At the PBE level, ZnCaO₂ [P-6m2, #187] shows a mean atomic volume of 14.4 A^3/atom. At the mBJ level, Ga3Al2N5 [I-4m2] (+2% uniaxial strain along [100]) shows a calculated E_gap of 3.29 eV. Measurements on Al0.4Ga0.6N (alloy, wurtzite, P63mc) find a band gap of 4.22 eV (film, 295 K, optical transmission). According to PBE+U, Mn₄SrBaO₈ [Immm, #71] has a heat of formation of -2.31 eV/atom. According to revPBE, Tl2NiSnTe4 [I-42m] has a density of states N(E) averaged over approximately EF ± 0.2 eV of 0.796 states/eV per atom, a spin polarization P close to the Fermi level of -23.79 % and a maximum spin magnetic moment on a single atom of 0.455 μ_B.